Calculated properties

| Formula | Space group | System | Functional | Result | experimental value |
|---|---|---|---|---|---|
| InAl3P4 | No. 160 | +0.75% (10-10) biaxial strain | GFN1-xTB (tight binding) | strain-induced change in total energy 1.003 meV atom⁻¹; mean in-plane normal stress in the tension-positive convention 0.941 GPa | - |
| InGa2AlSb4 | No. 8 | under an applied pressure of 6 GPa | GGA-PBE | volume per atom 28.3 Å³ per atom | - |
| InGaN2 | P3m1 | -1.5% uniaxial strain along [11-20], other dimensions held | GW (G0W0 from PBE) | calculated lowest direct bandgap 0.881 eV | In0.5Ga0.5N (alloy, wurtzite, P63mc): band gap = 1.75 eV (film, 295 K, optical absorption) |
| FeCoCu | No. 156 | - | rSCAN | total magnetic moment per atom 1.46 Bohr magnetons per atom | - |
| CaCoO2 | No. 123 | - | WC | volume per atom 11.3 Å³ per atom | - |
| PrAlO2S | P4/mmm | on the lattice of PrTiO2S | GGA-PBE | average distance from each atom to its closest neighbor 2.236 Å; avg. NN distance at the Al site (4 neighbors) 1.990 Å | - |
| Ga2AlSb3 | No. 44 | - | PET-MAD-S 1.6+D3(BJ) (machine-learned potential) | lowest optical phonon frequency at Γ (imaginary shown as negative) 57.40 cm-1 | - |
| half-Heusler MnPdSb | No. 216 | - | GGA-PBEsol | bulk modulus B 112 GPa | - |